With PBE, we obtain for Heusler LuPd2In (Fm-3m) a volume of 19.0 Å³ per atom.
With r²SCAN+rVV10, we obtain for WMoSi4N8 (P-6m2, no. 187) a volume of 10.3 Å³ per atom.
Calculations on LiMnPO4 (P21/c, no. 14) with r²SCAN+U yield a volume of 12.6 Å³ per atom. As measured, LiMnPO4 (Pnma) has a volume of 10.81 Å³/atom (diffraction).
With r2SCAN, we obtain for δ-LiV2O5 (Cmcm, no. 63) a volume of 12.4 Å³ per atom. Measurements on LiV2O5 (Cmcm) find a volume of 12.53 Å³/atom (diffraction).
With r²SCAN+rVV10, we obtain for RaBaSiS4 (Pnma, no. 62) a volume of 27.7 Å³ per atom.
Calculations on Gd3AgGa5 (R32) with r2SCAN yield a volume of 21.2 Å³ per atom.
Calculations on TiSiSe3 (R-3) with HSE06+D3 yield a volume of 21.5 Å³ per atom.
Calculations on RbKNaSb (P63mc, no. 186) with HSEsol yield a volume of 38.4 Å³ per atom.
With PBE, we obtain for tetragonal KAlF4 (P4/mbm, no. 127) a volume of 13.8 Å³ per atom. In experiments on it, the volume is 13.06 Å³/atom (diffraction).
With r2SCAN, we obtain for MoReFeB2 (Cmmm, no. 65) a volume of 10.3 Å³ per atom.
With r2SCAN, we obtain for YMn4Au3 (P4/mmm, no. 123) a volume of 17.5 Å³ per atom.
Calculations on HgBeCrF4 (P4/n) with r2SCAN yield a volume of 16.7 Å³ per atom.
Calculations on RbSrSb (P4/nmm, no. 129) (nonmagnetic calculation) with r2SCAN yield a volume of 46.1 Å³ per atom.
With r2SCAN, we obtain for La2Pt3Si (P-1, no. 2) a volume of 21.5 Å³ per atom.
With PBE, we obtain for TaReSi (Ima2, no. 46) a volume of 15.1 Å³ per atom.
With r2SCAN, we obtain for Mn6Co2N (I4/mmm, no. 139) a volume of 12.2 Å³ per atom.